Calculated properties

With r2SCAN+rVV10, we obtain for a 2D form of MoSSe (uniaxially strained in-plane by +0.75%, normal to a shortest lattice vector) (remark: doubtful) a conduction band minimum below the vacuum level of 4.45 eV.
Calculations on ordered Sr0.5Ca0.5NbO3 (space group Fm-3m, no. 225) (lattice fixed to that of SrCaTi2O6) with r2SCAN yield a ⟨d_NN⟩ of 2.101 Å and a mean bond length between the Nb site and its 6 nearest neighbours of 1.940 Å.
Calculations on Mo3ReS4Te4 (space group Pm, no. 6) with rev-vdW-DF2 yield a mean atomic volume of 21.3 A^3/atom.
With EAM (force field), we obtain for ordered W0.5Mo0.5Al5 (space group P312, no. 149) a bulk modulus K of 69 GPa.
Calculations on Ta3Ge4Si2 (space group C2, no. 5) (under +1.5% shear between [010] and [001]) with PBEsol yield an electronic density of states near the Fermi level (within about 0.2 eV) of 0.393 states/eV per atom, an E(ε) − E(0) of 1.312 meV atom⁻¹ and a shear stress τ of 1.813 GPa.
With PW91, we obtain for Mg2Pd (space group P6_222, no. 180) (remark: doubtful: it includes the strain energy of another functional's geometry) a formation energy per atom of -0.55 eV atom⁻¹.
Calculations on a 2D form of ordered W0.5Mo0.5Te2 with PBEsol yield an a-axis length of 3.423 Å, a b of 6.262 Å, a ⟨d_NN⟩ of 2.724 Å and a geometric thickness (center to center of the outermost atoms) of 4.138 Å.
With MACE-MPA-0 (machine-learned potential), we obtain for zinc-blende GaAs (space group F-43m) (+1.5% shear strain between [110] and [001]) (remark: without LO-TO splitting) a highest Γ-point phonon frequency of 249 cm-1. As measured, unstrained GaAs (F-43m) has a highest zone-centre phonon of 268.2 cm⁻¹ (far-infrared ellipsometry).